First-principles data

Calculations on rhombohedral Y2MgGeO6 in R-3 with QSGW yield a calculated band gap of 8.28 eV.

With HISS+SOC, we obtain for monoclinic Sn2Cu3 in C2/m a calculated band gap of 0.00 eV.

With PBEsol+DMFT, we obtain for RuPt in R-3m a calculated band gap of 0.00 eV.

With rSCAN, we obtain for tetragonal AlAuNb in I4mm a calculated band gap of 0.00 eV.

Calculations on tetragonal Ga2ZnPt3 in P4/mmm with r²SCAN yield a calculated band gap of 0.00 eV.

Calculations on triclinic In2MgSeS3 in P1 with GGA-PBEsol yield a calculated band gap of 1.65 eV.

When InS (Pnnm) is measured, the band gap is 2.07 eV (β, orthorhombic, indirect). With PBE0-1/3, we obtain for orthorhombic InS (indium monosulfide) in Pnnm (remark: doubtful: the result may owe much to the strain of another method's geometry) a calculated band gap of 3.42 eV.

Calculations on tetragonal Sr2LiPO in P4/mmm (in the LiSr2AsO lattice) with B1WC yield a calculated band gap of 0.90 eV.

Calculations on monoclinic Ge2BiGaTe5 in Cm with r2SCAN0 yield a calculated band gap of 1.32 eV.

Experiment gives LaS (Fm-3m) a band gap of 0 eV (a metal, no gap). Calculations on rock salt lanthanum monosulfide with r²SCAN yield a calculated band gap of 0.00 eV.

Calculations on PtAl7 in P2/m with HSEsol+SOC yield a calculated band gap of 0.00 eV.

Calculations on Mg2YZn3 in P4/mmm with HSE yield a calculated band gap of 0.00 eV.